How well do first-principles methods describe Na3AuS2 (R-3c)?

Lattice constant c: calculated: DFT-r2SCAN 16.68 Å; DFT-PBEsol 16.5 Å | measured: 16.672 Å (single crystal, X-ray diffraction)
Volume: calculated: DFT-r2SCAN 23.14 Å³/atom; DFT-HSE06 23.53 Å³/atom; DFT-PBE 24.02 Å³/atom; PET-OMat-S (machine-learned potential) 24.04 Å³/atom; DFT-PBEsol 23.06 Å³/atom; r²SCAN+D4 22.84 Å³/atom; WC 23.38 Å³/atom; HSEsol 22.88 Å³/atom; r²SCAN+rVV10 22.7 Å³/atom | measured: 23.31 Å³/atom (diffraction)
Lattice constant a: calculated: DFT-r2SCAN 7.593 Å; DFT-PBEsol 7.616 Å | measured: 7.623 Å (single crystal, X-ray diffraction)